Crystal & Space group & System & experiment & Method & Remark & Result \\
\hline
tetragonal strontium ruthenium titanium oxide (Sr$_2$RuTiO$_6$) & I4/m & - & - & GGA-PBEsol & - & volume per atom 11.8 Å³/atom \\
WSn$_3$S$_7$Se & - & free-standing 2D crystal & - & AM05 & - & mean density of states in a window of roughly ±0.2 eV centred on E$_F$ 0.354 states/eV per atom \\
monoclinic Bi$_3$Pb intermetallic & Cm & - & - & PET-OMat-S (machine-learned potential) & without LO-TO splitting & highest Γ-point phonon frequency 105 cm⁻¹ \\
orthorhombic lead titanium tin oxide (Pb$_2$TiSnO$_6$) & Amm2 & [001]–[010] shear strain: +4.5% & - & GGA-PBE & - & total energy per atom referenced to zero strain 4.298 meV atom⁻¹; tangential stress 2.315 GPa \\
orthorhombic CuGe$_2$N$_3$ & Cmc2$_1$ & under biaxial strain of -2.4% in the (001) plane, other dimensions fixed & - & GGA-PBE & - & average nearest-neighbor distance 1.873 Å; distance from copper to the closest atom in its first coordination shell 2.004 Å; maximum first-shell Cu–neighbour separation r$_{max}$ 2.110 Å \\
HgPbF6 & P4/mmm & - & - & PBE+D3(BJ) & - & volume per atom 21.4 Å³/atom \\
orthorhombic Sc$_2$Co$_3$Ga$_9$ intermetallic & Cmcm & - & - & GGA-PBE & - & volume per atom 15.1 Å³/atom \\
chalcopyrite MgSiAs$_2$ & - & - & - & GGA-PBEsol & - & c$_{33}$ 68.22 GPa; c$_{44}$ 40.88 GPa; VRH Poisson's ratio 0.312; polycrystalline P-wave velocity 5.240 km s⁻¹; polycrystalline shear wave velocity 2.741 km s⁻¹; elastic-constant Debye temperature T$_D$ 319.2 K \\
rhombohedral GeS & R3m & - & - & optB86b-vdW & - & minimum optical phonon frequency ω$_{min}$ at the Γ point (imaginary modes negative) 110.6 cm⁻¹ \\
2H-GaP & - & - & GaP (F-43m): volume = 20.24 Å³/atom (diffraction) & GFN1-xTB (tight binding) & - & volume per atom 22.5 Å³/atom \\
monoclinic yttrium gallium aluminum nitride (Y$_2$Ga$_3$Al$_3$N$_8$) & Pm & - & - & PET-OMAD-S (machine-learned potential) & - & enthalpy of formation -1.08 eV per atom \\
cubic YHg intermetallic & Pm$\bar{3}$m & - & volume = 24.92 Å³/atom (diffraction) & GGA-PBEsol & - & volume per atom 24.6 Å³/atom \\
hexagonal SiC & P$\bar{6}$m2 & under biaxial strain of +3.6% in the (0001) plane, other dimensions fixed & unstrained SiC (3C (zinc blende), F-43m): highest zone-centre phonon = 797.5 cm⁻¹ (292 K, FTIR reflectance) & rev-vdW-DF2 & without LO-TO splitting & highest Γ-point phonon frequency 867 cm⁻¹ \\
monoclinic Ga$_3$AlSbAs$_3$ & Cm & - & - & GFN1-xTB (tight binding) & - & volume per atom 24.5 Å³/atom \\
orthorhombic GeSnO$_2$ & Cmc2$_1$ & - & - & LAK & - & calculated energy band gap 1.98 eV \\
rhombohedral scandium indium aluminum oxide (ScInAl$_2$O$_6$) & R3 & (0001) plane strained biaxially by -3% & - & GGA-PBEsol & - & out-of-plane strain ε$_⊥$ for the (0001) orientation 2.436 % \\
rhombohedral titanium tantalum niobium nitride (TiTa$_2$Nb$_2$N$_5$) & R3m & external pressure of 12 GPa & - & GGA-PBE & - & relative volume variation -3.572 % \\
Mg2Sn2HfO8 & C2/m & - & - & GGA-PBE & - & theoretical density 5.834 g/cm^3; average nearest-neighbor distance 2.049 Å; lattice parameter along the a axis 11.56 Å; b lattice parameter 3.228 Å; c lattice constant 10.35 Å; lattice angle β of the conventional cell 119.1 ° \\
In3GaP4 & P-43m & -1.2% biaxial strain in the (111) plane & - & GGA-PBE & - & lattice parameter along the a axis 5.810 Å; theoretical density 4.556 g/cm^3; average nearest-neighbor distance 2.460 Å; distance from indium to the closest atom in its first coordination shell 2.550 Å; maximum first-shell In–neighbour separation r$_{max}$ 2.566 Å; out-of-plane strain ε$_⊥$ for the (111) orientation 0.649 % \\
tetragonal calcium copper oxide (CaCu$_2$O$_4$) & I4$_1$/a & (001) plane strained biaxially by -1.5% & - & r²SCAN & - & total energy per atom referenced to zero strain 3.756 meV atom⁻¹; mean in-plane stress σ$_∥$ (positive = tensile) -3.366 GPa \\
NbP & P63/mmc & - & - & PET-OMAD-S (machine-learned potential) & doubtful: it relaxed to a cell whose proportions differ from the given one's by over 8% & enthalpy of formation -0.88 eV per atom \\
monoclinic hafnium tungsten oxide (HfWO$_5$) & Pm & (100) plane strained biaxially by +2% & - & GGA-PBE & - & mean in-plane stress σ$_∥$ (positive = tensile) 3.977 GPa \\
EuZn2CSe & P3m1 & -3% biaxial strain in the (0001) plane, other dimensions held & - & GGA-PBE & - & net spin moment 1.40 μB per atom \\
TiSn$_2$SSe$_5$ & - & free-standing 2D crystal & - & GGA-PBE & doubtful & work function Φ 5.65 eV \\
monoclinic Li$_6$S$_2$HI & C2 & - & - & PET-OMat-S+D3(BJ) (machine-learned potential) & - & volume per atom 17.0 Å³/atom \\
monoclinic Ru$_3$CoNi$_4$ intermetallic & P2/m & [001]–[010] shear strain: +2.25% & - & SevenNet-l3i5 (machine-learned potential) & - & total energy per atom referenced to zero strain 1.099 meV atom⁻¹; tangential stress 1.306 GPa \\
hexagonal Ge$_3$Hf$_3$N$_8$ & P$\bar{6}$ & under biaxial strain of -3% in the (0001) plane, other dimensions fixed & - & r²SCAN & - & direction-averaged hole mass m$_h$ (harmonic mean) 1.415 mₑ; total energy per atom referenced to zero strain 25.85 meV atom⁻¹; mean in-plane stress σ$_∥$ (positive = tensile) -8.355 GPa \\
SnBiInTe4 & - & sheet, +1.5% biaxial strain in its plane & - & TPSS & doubtful & CBM depth below vacuum 4.59 eV \\
MgTiO3 & I4/mcm & - & MgTiO3 (R-3): band gap = 3.7 eV (298 K) & HSE & - & calculated energy band gap 3.65 eV \\
monoclinic hafnium vanadium sulfide (Hf$_3$VS$_8$) & P2/m & uniaxial strain ∥ [010]: +1% & - & PBE+D3(BJ) & - & volume per atom 20.5 Å³/atom \\
cubic Pb$_3$NBi & Pm$\bar{3}$m & - & - & PET-OMAD-S (machine-learned potential) & without LO-TO splitting & highest Γ-point phonon frequency 70 cm⁻¹ \\
tetragonal lanthanum copper silicide (LaCu$_2$Si$_2$) & I4/mmm & uniaxial strain ∥ [110]: +1.5% & - & r²SCAN & - & mean density of states in a window of roughly ±0.2 eV centred on E$_F$ 0.277 states/eV per atom; total energy per atom referenced to zero strain 1.739 meV atom⁻¹; uniaxial normal stress (compression negative) 2.076 GPa \\